Simulation summary

crystal, space group, case, experiment, theory, remark, result
hexagonal Ga2B2N3P, "P-6m2, hexagonal", fixed Al2B2N3P cell, -, r2SCAN+rVV10, -, calculated band-gap energy 0.00 eV
orthorhombic HfTeO4, "Cmmm, orthorhombic", -, -, DFT (PBE), -, hole effective mass (harmonic mean over directions) 2.756 m_0
orthorhombic Ta2O5 (tantalum(V) oxide), "Pmm2, orthorhombic", "+3.6% biaxial strain parallel to (001), zero out-of-plane strain", -, DFT (PBEsol), -, hole effective mass (harmonic mean over directions) 1.914 m_0; ΔE vs. the undeformed cell 44.06 meV/atom; avg. in-plane stress (+ = tension) 15.47 GPa
bcc elemental sodium, -, under 6 GPa pressure, "Na (bcc, Im-3m) at ambient pressure: plasma energy 5.71 eV (optical)", WC, -, "near-Fermi-level density of states (DOS, window half-width ≈ 0.2 eV) 0.377 states/eV per atom; average vF 11.55 10⁵ m/s; direction-averaged Drude plasma frequency 7.048 eV; directionally averaged resistivity–mean free path product 11.08 10⁻¹⁶ Ω m²"
AlB5N6, P-6m2, at 1 GPa, -, PBE+D3(BJ), -, a-axis length 2.645 Å; c 18.92 Å; theoretical density 2.391 g cm⁻³; mean distance to the closest neighbouring atom 1.527 Å; min. B–1NN distance 1.527 Å; maximum first-shell B–neighbour separation r_max 1.527 Å
trigonal Cd3BeSe3Te, "P3m1, trigonal", -, -, PET-OMAD-S (machine-learned potential), -, bulk modulus 52 GPa
tetragonal ZrSiS (zirconium silicon sulfide), "P4/nmm, tetragonal", (110)-plane biaxial strain: -0.8%, "unstrained ZrSiS (tetragonal layered, P4/nmm): band gap 0 eV (metallic, no gap)", DFT (r2SCAN), -, calculated band-gap energy 0.00 eV
monoclinic W3CoGe2Si6, "C2/m, monoclinic", -, -, DFT (PBE), -, mean distance d_avg of the 10 nearest atoms from the Co site 2.558 Å
monoclinic PtPdNi2Si4, "Pm, monoclinic", -, -, WC, -, "near-Fermi-level density of states (DOS, window half-width ≈ 0.2 eV) 0.317 states/eV per atom"
rhombohedral In5P4As, "R3m, rhombohedral", (0001)-plane biaxial strain: +1.5%, -, GFN1-xTB (tight binding), -, volume per atom 27.3 Å3/atom
orthorhombic Cu6AlGe, "Pmm2, orthorhombic", (100)-plane biaxial strain: +2%, -, DFT (PBEsol), -, volume per atom 12.4 Å3/atom
orthorhombic Al4P2AsSb, "Pmm2, orthorhombic", -, -, DFT (PBE), doubtful, electron effective mass 0.29 m_0
trigonal SnGeSi2O8, "P321, trigonal", "P321 ordering, 0% unlike pairs", -, DFT (PBEsol), -, ΔE relative to the P3 configuration 9.252 meV/atom
tetragonal Al2NP, "P-4m2, tetragonal", (110)-plane biaxial strain: +1.6%, -, DFT (PBEsol), -, ΔE vs. the undeformed cell 4.310 meV/atom; avg. in-plane stress (+ = tension) 2.904 GPa
Ga2PAs, P3m1, -, -, GFN1-xTB (tight binding), -, bulk modulus 63 GPa
cubic strontium titanium oxide, "Pm-3m, cubic", (001)-plane biaxial strain: -1%, "unstrained SrTiO3 (perovskite, Pm-3m): smallest direct gap 3.75 eV (ellipsometry)", GW (G₀W₀@PBE), -, calculated minimum direct band gap 3.600 eV
orthorhombic MgZn3O4, "Amm2, orthorhombic", uniaxial [001] strain of +1.5%, "MgZn3O4 (alloy, P63mc): band gap 3.83 eV (film, optical absorption)", HSE06@PBE, -, calculated band-gap energy 2.97 eV
ScGa2AlSe6, R3, -, -, DFT-LDA, -, hole effective mass (harmonic mean over directions) 0.789 m_0; isotropic shear modulus μ (Hill approximation) 26.84 GPa; Hill-averaged Young's modulus 72.29 GPa; elastic stiffness c11 122.5 GPa; elastic stiffness c12 65.83 GPa
orthorhombic Ni3Ag3Al2, "Pmm2, orthorhombic", (001)-plane biaxial strain: +1%, -, DFT (PBE), -, a-axis length 4.388 Å; unit-cell edge length b 5.577 Å; c 4.679 Å; theoretical density 8.029 g cm⁻³; mean distance to the closest neighbouring atom 2.642 Å; min. Ni–1NN distance 2.559 Å
tetragonal CuAlO2 (copper(I) aluminate), "P4/mmm, tetragonal", under 12 GPa pressure, -, DFT (PBE), -, "near-Fermi-level density of states (DOS, window half-width ≈ 0.2 eV) 0.261 states/eV per atom; average vF 1.915 10⁵ m/s"
orthorhombic Pt10Zn3Sn3, "Amm2, orthorhombic", (100)-plane biaxial strain: +2.4%, -, DFT (PBEsol), -, a-axis length 7.821 Å; unit-cell edge length b 7.868 Å; c 8.274 Å; theoretical density 16.33 g cm⁻³; mean distance to the closest neighbouring atom 2.681 Å; min. Zn–1NN distance 2.611 Å
cubic CsRbPtI6, "F-43m, cubic", "-2.4% biaxial strain parallel to (111), zero out-of-plane strain", -, CHGNet 0.3.0 (machine-learned potential), -, ΔE vs. the undeformed cell 3.325 meV/atom; avg. in-plane stress (+ = tension) -0.570 GPa
orthorhombic SiGe7, "Pmm2, orthorhombic", (100)-plane biaxial strain: +1%, -, GFN1-xTB (tight binding), -, ΔE vs. the undeformed cell 1.782 meV/atom; avg. in-plane stress (+ = tension) 1.096 GPa
Hf2GeSiO8, I-4m2, -, -, PET-OMAD-S (machine-learned potential), -, volume per atom 11.1 Å3/atom